Simulation summary

rhombohedral MgCd$_4$SeTe$_4$ [R3m] by r2SCAN -> ΔH$_f$ -0.7 eV per atom
rhombohedral InAlTe$_3$ [R32] by PET-OMAD-S (machine-learned potential) -> incompressibility 52 GPa
A15 Zr$_3$Au by HSE06 -> mean atomic volume 21 Å³ per atom; vs experiment: volume = 20.64 Å³/atom (diffraction)
chalcopyrite ZnGeAs$_2$ by SevenNet-0 (machine-learned potential) -> softest optical mode frequency at q = 0 (negative if unstable) 67.35 cm-1
monoclinic CaGa$_2$O$_4$ [P2$_1$/m] by LDA (remark: doubtful: it includes the strain energy of another functional's geometry) -> ΔH$_f$ -2.6 eV per atom
HfCuGaAl [Pmmm] by HSE12s (remark: without LO-TO splitting) -> highest-frequency Γ mode without LO–TO splitting 319 cm-1
rhombohedral LuSbO$_3$ [R3m] by GAM -> calculated band gap 3.5 eV
monoclinic K$_3$Sc$_3$Se$_2$STe$_3$ [Cm], +1.6% uniaxial strain along [100], other dimensions held by PBEsol (remark: doubtful) -> average high-frequency dielectric constant 7.864, directionally averaged long-wavelength refractive index 2.804
cubic Al$_8$P$_7$As [F-43m] by GFN1-xTB (tight binding) (remark: without LO-TO splitting) -> highest-frequency Γ mode without LO–TO splitting 376 cm-1
tetragonal CdNi$_2$Ga [P4/mmm] by r2SCAN -> basal-plane ρ$_e$-ph at room temperature 8.954 μΩ·cm, ρ$_{ph}$(300 K) along c 8.029 μΩ·cm, total EPC strength λ 0.287, electronic mean free path at room temperature 11.51 nm
orthorhombic W$_2$Co$_3$Al [Cmmm] by EAM (force field) -> softest optical mode frequency at q = 0 (negative if unstable) 39.03 cm-1
tetragonal Ba$_4$Hf$_3$SnO$_{12}$ [P4/mmm] by LDA -> mean atomic volume 14 Å³ per atom